ThRh (Cmcm) by LAK → volume 24.5 Å³/atom
CaC2-III (C2/m) by r2SCAN → volume 16.2 Å³/atom [observed: CaC2 (P-1): volume 16.32 Å³/atom (diffraction)]
ordered Ta0.25Nb0.75O2 (Cmmm) by r2SCAN → volume 11.8 Å³/atom
In2GeSiO7 (Cm) by MACE-MPA-0 (machine-learned potential) → volume 12.9 Å³/atom
B4 MgS, -1.6% equibiaxial strain in (0001) by PBE → volume 22.7 Å³/atom [observed: unstrained MgS (Fm-3m): volume 17.61 Å³/atom (diffraction)]
TaWCo6 (P-6m2), +1.5% equibiaxial strain in (11-20) by PET-OMat-S (machine-learned potential) → volume 12.0 Å³/atom
TiO (P-6m2) by MACE-MPA-0 (machine-learned potential) → volume 9.6 Å³/atom [observed: TiO (Fm-3m): volume 9.89 Å³/atom (diffraction)]
VCu2Ge (P4/mmm) by SevenNet-l3i5 (machine-learned potential) → volume 13.1 Å³/atom
LiMnF4 (I41/amd) by PBE+U (remark: not the ground state) → volume 11.8 Å³/atom
ordered Sn0.25Si0.25Ge0.5 (R3m), -2% equibiaxial strain in (0001) by PET-MAD-S 1.6 (machine-learned potential) → volume 24.3 Å³/atom
PbCaZr2O6 (P4/mmm) by SevenNet-l3i5 (machine-learned potential) → volume 14.7 Å³/atom
ScBa2NbO6 (Amm2) by MACE-MPA-0 (machine-learned potential) → volume 14.7 Å³/atom